{"formula": "ordered Mg₀.₈Zn₀.₂O", "sg": "R3̄m", "xc": "PBE", "cell length a [Å]": 3.021, "lattice parameter c [Å]": 36.93}
{"formula": "hcp Co", "sg": "P63/mmc", "case": "(0001) surface, 9.9 Å film", "xc": "PBEsol", "work function [eV]": 5.11, "observed": "work function 5.1 eV (hcp, (0001) face, 300 K, photoemission)"}
{"formula": "Mo₃SSe₃Te₂", "case": "two-dimensional (2D) nanosheet", "xc": "PBE", "remark": "doubtful", "valence band maximum below the vacuum level [eV]": 5.22}
{"formula": "ordered In₀.₇₅Ga₀.₂₅P₀.₂₅Sb₀.₂₅As₀.₅", "sg": "Pm", "xc": "optB88-vdW", "highest zone-center phonon frequency of the computed cell [cm-1]": 294.9, "enthalpy of mixing ΔH_mix from the Pmm2 end members In₃GaPAs₃ and In₃GaPSb₃ [meV per atom]": 12.72}